1. Zr2VPt (space group #123): r2SCAN a-axis lattice constant 3.326 angstrom, c 6.575 angstrom
2. Hf2Co5B4 (space group #69): r2SCAN a-axis lattice constant 4.851 angstrom, b 8.709 angstrom, c 10.66 angstrom
3. 9R-BaRuO3 (space group R-3m), As substituting for O (site 1 of 2), 1 in 18: PBEsol a-axis lattice constant 5.772 angstrom, c 22.06 angstrom, doped-site bond distance d_avg, averaged over the 2 nearest neighbours 2.291 angstrom, change in average atomic volume 6.015 %
4. GeSiCSn (space group #24), P substituting for Sn (P_Sn), 1 in 8: r2SCAN a-axis lattice constant 5.176 angstrom, b 5.335 angstrom, c 10.12 angstrom, doped-site bond distance d_avg, averaged over the 2 nearest neighbours 1.894 angstrom, change in average atomic volume -2.583 %
5. NbW3S6Se2 (space group #38): r2SCAN+D3(BJ) a-axis lattice constant 25.07 angstrom, b 3.231 angstrom, c 5.594 angstrom, theoretical density 7.291 g/cm3, average nearest-neighbor distance ⟨dNN⟩ 2.452 angstrom, average nearest-neighbor distance around Nb (CN = 6) 2.554 angstrom
6. matlockite-type gadolinium oxide chloride: PBEsol a-axis lattice constant 3.900 angstrom, c 6.649 angstrom, theoretical density 6.855 g/cm3, average nearest-neighbor distance ⟨dNN⟩ 2.518 angstrom, shortest interatomic distance 2.262 angstrom [experiment: a = 3.95, c = 6.671 Å]
7. Heusler Co2MnGa, Al substituting for Ga (Al_Ga), 1 in 8: PBEsol a-axis lattice constant 5.632 angstrom, doped-site bond distance d_avg, averaged over the 8 nearest neighbours 2.433 angstrom, change in average atomic volume -0.047 %
8. HfSnPt2Se8 (space group #10): r2SCAN+D3(BJ) a-axis lattice constant 6.385 angstrom, b 3.757 angstrom, c 11.86 angstrom
9. LaScP2, slab model of the (11-20) surface, about 12 Å thick (on the ordered crystal's own axes): PBEsol a-axis lattice constant 6.853 angstrom, b 6.896 angstrom, average nearest-neighbor distance ⟨dNN⟩ 2.670 angstrom, thickness between the outermost atoms 10.03 angstrom
10. Ag2HgSI2 (space group #36): r2SCAN a-axis lattice constant 13.93 angstrom, b 7.571 angstrom, c 7.222 angstrom, theoretical density 6.124 g/cm3, average nearest-neighbor distance ⟨dNN⟩ 2.588 angstrom, average nearest-neighbor distance around S (CN = 4) 2.479 angstrom [experiment: a = 13.844, b = 7.47, c = 7.103 Å (diffraction, on the paper's own axes); Ag2HgSI2 (orthorhombic): density = 6.35 g/cm³ (X-ray density)]
11. TaNb2W5 (space group Cmcm): r2SCAN a-axis lattice constant 6.419 angstrom, b 12.86 angstrom, c 6.425 angstrom, theoretical density 16.10 g/cm3, average nearest-neighbor distance ⟨dNN⟩ 2.774 angstrom, average nearest-neighbor distance around Ta (CN = 8) 2.796 angstrom
12. Mg2NiAl3 (space group P63/mmc): r2SCAN a-axis lattice constant 5.242 angstrom, c 8.138 angstrom
13. TaNbW2C3 (space group #160), N substituting for C (N_C) (site 3 of 3), 1 in 12: r2SCAN a-axis lattice constant 3.072 angstrom, c 30.25 angstrom, doped-site bond distance d_avg, averaged over the 6 nearest neighbours 2.284 angstrom, change in average atomic volume -0.178 %
14. Sc6Al2CN (space group #139): r2SCAN a-axis lattice constant 6.296 angstrom, c 8.903 angstrom
15. NaFeSO4F (space group #2): r2SCAN a-axis lattice constant 5.468 angstrom, b 5.469 angstrom, c 7.164 angstrom
16. Sn4Ge5Si7 (space group #8), C substituting for Si (C_Si) (site 1 of 7), 1 in 14: r2SCAN a-axis lattice constant 27.47 angstrom, b 4.040 angstrom, c 7.016 angstrom, doped-site bond distance d_avg, averaged over the 4 nearest neighbours 2.192 angstrom, change in average atomic volume -3.192 %